Computed values

crystal & symmetry & case & experimental value & theory & remark & result \\
\hline
westerveldite (iron monoarsenide) & - & - & volume = 13.82 Å³/atom (diffraction) & PBE & - & average volume per atom 13.5 Å³ per atom \\
PbTiBa2O6 & P4/mmm & - & - & AM05 & doubtful & electronic density of states near the Fermi level (within about 0.2 eV) 0.035 states/eV per atom \\
In2O & Pn-3m & - & - & PBEsol & - & electronic density of states near the Fermi level (within about 0.2 eV) 0.526 states/eV per atom; stiffness matrix element C11 74.05 GPa; stiffness matrix element C12 48.49 GPa; stiffness matrix element C44 -11.79 GPa \\
ordered AgTa0.5Nb0.5O3 & Fm-3m & - & - & SevenNet-l3i5 (machine-learned potential) & - & average volume per atom 12.9 Å³ per atom \\
chalcopyrite TlCuSe2 & - & (110) in-plane biaxial strain of -0.75% & - & PBEsol & - & ΔE vs. the undeformed cell 0.866 meV atom⁻¹; mean in-plane normal stress in the tension-positive convention -0.679 GPa \\
ordered Zr0.5Ti0.5N & R-3m & (0001) in-plane biaxial strain of +1.6% & - & SevenNet-l3i5 (machine-learned potential) & - & ΔE vs. the undeformed cell 6.899 meV atom⁻¹; mean in-plane normal stress in the tension-positive convention 6.232 GPa \\
Cu4In3GaO8 & P-3m1 & +1.5% biaxial strain in the (0001) plane & - & PBEsol & - & electron effective mass m* 0.49 m_e \\
ordered Ge0.5Sn0.25Si0.25O2 & P1 & (001) in-plane biaxial strain of -2.25% & - & MACE-MPA-0 (machine-learned potential) & - & average volume per atom 17.4 Å³ per atom \\
bcc elemental iron & - & - & shear modulus = 81.6 GPa (293 K), Young's modulus = 200 GPa (bcc, 298 K), Poisson's ratio = 0.286 (300 K), longitudinal speed of sound = 5.85 km/s (polycrystal, 293 K), transverse speed of sound = 3240 m/s (298 K, Armco iron), Debye temperature = 467 K (bulk Fe, approximate value) & PBE & doubtful & Voigt–Reuss–Hill shear modulus 83.56 GPa; aggregate Young's modulus Y (VRH) 219.0 GPa; Poisson's ratio (Hill) 0.311; longitudinal wave velocity of the polycrystalline aggregate 6.104 km/s; transverse elastic wave velocity in the polycrystal 3.199 km/s; Debye temperature from elastic wave velocities 473.9 K \\
Li14MnCoO9 & P3 & - & - & r²SCAN & - & net magnetization 0.32 μ_B/atom \\
MgZnO2 & P3m1 & -1.5% biaxial strain in the (0001) plane & - & SevenNet-0 (machine-learned potential) & - & average volume per atom 12.1 Å³ per atom \\
ordered Hf0.5Ti0.5VO4 & Pm & - & - & PBEsol & - & a-axis lattice constant 5.867 angstrom; lattice parameter b 3.801 angstrom; cell length c 8.937 angstrom; volumetric mass density 3.801 g/cm^3; mean NN distance 1.829 angstrom; β (conventional cell) 90.63 deg \\
Pt2Ni2SiGe3 & Pm & - & - & SevenNet-0 (machine-learned potential) & - & E_f -0.44 eV/atom \\
GaSe & - & sheet, +4% biaxial strain in its plane & - & PBEsol & - & E_vac − E_VBM 5.72 eV \\
La2S2Te & I4/mmm & 6 GPa & - & PBE & doubtful & electron effective mass m* 0.46 m_e \\
fluorite-type cobalt disilicide & - & - & volume = 12.87 Å³/atom (diffraction) & PBE & - & average volume per atom 12.9 Å³ per atom \\
tungsten sulfide selenide & - & sheet, uniaxial strain of +2.25% parallel to the shortest primitive vector, no Poisson relaxation & - & Stillinger-Weber (force field) & - & ΔE vs. the undeformed cell 5.808 meV atom⁻¹; uniaxial stress as force per unit width (positive for tension) 2.739 N/m \\
Mo2WSi6 & C222 & -4.5% uniaxial strain parallel to [010] & - & HSE06 & - & calculated minimum direct band gap 1.016 eV \\
Ga3PAs2 & P3m1 & - & - & PBE & - & stiffness matrix element C33 140.8 GPa; stiffness matrix element C44 39.11 GPa; Poisson's ratio (Hill) 0.228; theoretical Vickers hardness (Hv, empirical model) 6.646 GPa; longitudinal wave velocity of the polycrystalline aggregate 5.127 km/s; transverse elastic wave velocity in the polycrystal 3.045 km/s \\
ZrTi2VSi4 & Pmmm & - & - & PET-OMAD-S (machine-learned potential) & without LO-TO splitting & highest-frequency Γ mode without LO–TO splitting 403 cm^-1 \\
ordered Hg0.4Mg0.6S0.8Se0.2 & R3m & (0001) in-plane biaxial strain of -2% & - & PW91 & - & calculated band gap 0.41 eV \\
ordered InP0.75As0.25 & R3m & (0001) in-plane biaxial strain of -2% & - & PBEsol & - & average volume per atom 25.4 Å³ per atom \\
LuInGa2O6 & R3 & +1.6% biaxial strain in the (0001) plane & - & PBEsol & - & calculated band gap 2.36 eV \\
Mo2S3Se & - & sheet & - & HSEsol & - & calculated band gap 2.08 eV \\